Calculated properties

crystal; space group; case; method; remark; result; observed
triclinic ZrSnS4; P1; Bi_{Sn} defect (site 1 of 2), 1 in 4; PET-MAD-S 1.6+D3(BJ) (machine-learned potential); -; substitution energy E_sub 1.18 eV; -
monoclinic Sn2Ge4SeTe5; Pm; Va_{Te}[0] defect (site 3 of 5), 24-atom cell, from the pure elements; GGA-PBEsol; doubtful; E_f 1.27 eV; -
rhombohedral La3Pd2Ag; R-3c; (11-20) face, 7.7 Å film; HSE; doubtful: the cells may differ in a second way, such as a distortion that only some of them made, so their differences needn't come from the stated change; density of states within about 0.2 eV of the Fermi energy 0.832 states/eV per atom; -
orthorhombic Cu2SiSeTe2; Cmc21; (1 1 0) face, 12.1 Å film; r²SCAN; -; specific surface energy 0.28 J/m2; -
beta-PbO2; P42/mnm; -; N12; -; V/N 14.1 Å^3/atom; volume = 13.87 Å³/atom (diffraction)
TiCu2Sb; P4/mmm; neutral Ti vacancy, 32-atom cell, from the pure elements; MACE-MPA-0 (machine-learned potential); -; E_f 1.10 eV; -
triclinic Pb2SnSeTe2; P1; -; r²SCAN; -; "theoretical largest eigenvalue gap in the neighborhood of the Fermi level 0.450 eV; theoretical energy gap between occupied and unoccupied states 0.450 eV"; -
Cs2PbCl2At2; I4/mmm; neutral Cl-on-At antisite, 35-atom cell; r²SCAN; -; "average outward displacement of the defect's nearest neighbors -0.080 angstrom; greatest distance moved by any host atom 0.197 angstrom"; -
orthorhombic Ni3Al2; Fdd2; (1 0 0) face, 8.4 Å film; r2SCAN+rVV10; -; vacuum work function 4.86 eV; -
tetragonal TiVGe; I4/mmm; Ti_{Ge}[0] defect, 30-atom cell; r2SCAN-L; -; density of states within about 0.4 eV of the Fermi energy 0.706 states/eV per atom; -
orthorhombic Ti3Co2RuSi3; Amm2; -; HSE; doubtful: it includes the strain energy of another functional's geometry; ΔHf -0.75 eV/atom; -
MgHf2C; R-3m; -; DFT-LDA; -; "density of states within about 0.2 eV of the Fermi energy 0.452 states/eV per atom; Fermi velocity averaged over the Fermi surface 3.639 10⁵ m/s"; -
trigonal FeCo2; P-3m1; (10-10) face, 10.2 Å film; r²SCAN; -; magnetic moment 2.26 μB per atom; -
monoclinic ZrTi4Ir; C2/m; Ag_{Ti} defect (13-fold site), 1 in 24; BEEF-vdW; -; density of states within about 0.4 eV of the Fermi energy 1.187 states/eV per atom; -
monoclinic K4IrO4; C2/m; N_{O} defect, 1 in 16; r²SCAN; -; net spin magnetization integrated over the cell 9 μ_B; -
La2CoNiO6; R-3; -; r²SCAN; -; "cell length a 5.478 angstrom; c 13.10 angstrom"; -